According to HISS, Pb2Cd2S3Te (Pm) has a calculated bandgap energy of 1.94 eV.
At the r2SCANh level, VMgAgSO3 (#1) shows a calculated bandgap energy of 2.87 eV.
At the DD-r2SCANH level, Cd2SiTe4 (I-42m) shows a calculated bandgap energy of 2.57 eV.
According to optB86b-vdW, Zn4SSe3 (#156) ((0001) in-plane biaxial strain of -1.5%) has a calculated bandgap energy of 1.25 eV.
According to AM05+SOC, AlB2-type TaB2 (P6/mmm) has a calculated bandgap energy of 0.00 eV. As measured, TaB2 (P6/mmm) has a band gap of 0 eV (metallic, no gap).
At the HSE06 hybrid DFT level, TiZrTa2N4 (Pmm2) shows a calculated bandgap energy of 0.00 eV.
At the HSE06 hybrid DFT level, Ga3InAs2Sb2 (#6) shows a calculated bandgap energy of 0.38 eV.
At the HSE06 hybrid DFT level, La2AlGe (C2) shows a calculated bandgap energy of 0.00 eV.
At the AM05 level, Al3GaN4 (#12) shows a calculated bandgap energy of 3.14 eV. Measurements on Al0.75Ga0.25N (alloy, wurtzite, P63mc) find a band gap of 5.25 eV (film, 300 K, deep-UV photoluminescence).
According to DFT (PBEsol), Al2MgO4 (#74) (fixed MgGa2O4 cell) has a calculated bandgap energy of 3.91 eV.
At the vdW-DF3-opt1 level, RbCsTeF6 (#143) ((0001) in-plane biaxial strain of +1%) shows a calculated bandgap energy of 3.93 eV.
At the DD-RSH-CAM level, SnO2 (#82) shows a calculated bandgap energy of 6.60 eV. As measured, SnO2 (P42/mnm) has a band gap of 3.6 eV (300 K, optical).
At the DFT-LDA level, CaMg5Se6 (C2/m) (+1% biaxial strain in the (100) plane) shows a calculated bandgap energy of 1.90 eV.
According to M06-HF, NbCs3O4 (#44) has a calculated bandgap energy of 10.69 eV.
At the r2SCAN meta-GGA level, AlLiI4 (#82) shows a calculated bandgap energy of 4.18 eV.
According to r2SCAN0, Pb3Sn3Se2Te4 (C2/m) (+1.5% biaxial strain in the (010) plane) has a calculated bandgap energy of 1.17 eV.
At the HSE06 hybrid DFT level, Zn3MgS4 (#12) (fixed MgCd3S4 cell) shows a calculated bandgap energy of 2.07 eV. As measured, Zn0.75Mg0.25S (alloy, P63mc) has a band gap of 3.95 eV (film, 300 K, optical transmission).
At the MN12-SX level, PbMoSe4 (I41/a) shows a calculated bandgap energy of 0.94 eV.
According to HSE06+D3(BJ), Sn4TiS4Se6 (P3m1) (+0.75% biaxial strain in the (0001) plane) has a calculated bandgap energy of 0.89 eV.
According to HSE06 hybrid DFT, Pt6SnPb5 (R32) (-2.25% biaxial strain in the (0001) plane) has a calculated bandgap energy of 0.00 eV.
At the sX-LDA level, zincblende BeS (#216) (+2% (110) biaxial strain, out-of-plane dimension fixed) shows a calculated bandgap energy of 3.54 eV. In the lab, unstrained BeS (F-43m) shows a band gap of 5.5 eV.
According to r2SCANh, AgCsTe (#187) has a calculated bandgap energy of 1.40 eV.
According to HSE06 hybrid DFT, BiAgSeS (P3m1) has a calculated bandgap energy of 0.89 eV.
At the DD-PBE0+SOC level, BaHfP2O8 (C2/m) (-1.5% uniaxial strain along [001]) shows a calculated bandgap energy of 8.63 eV.
At the HSE12s level, In2Cu2PtPdZr2 (#115) shows a calculated bandgap energy of 0.00 eV.
According to HSE06 hybrid DFT, MoSnS3Te (#156) (remark: doubtful) has a calculated bandgap energy of 0.24 eV.
At the r2SCAN meta-GGA level, In3PAsBi (#44) (fixed In3PAsSb cell) shows a calculated bandgap energy of 0.00 eV.
At the SCAN+rVV10 level, NSe2O (#2) shows a calculated bandgap energy of 1.03 eV.
According to DFT (PBEsol), Ni4W (#166) has a calculated bandgap energy of 0.00 eV.
According to r2SCAN meta-GGA, CaInGe (C2/m) has a calculated bandgap energy of 0.00 eV.
At the HSE06 hybrid DFT level, AgIn2PS2 (I-4m2) (on the lattice of AgIn2AsS2) shows a calculated bandgap energy of 1.10 eV.
According to HSE06 hybrid DFT, GaAlSrB2O7 (#146) ((0001) in-plane biaxial strain of +3%) has a calculated bandgap energy of 5.93 eV.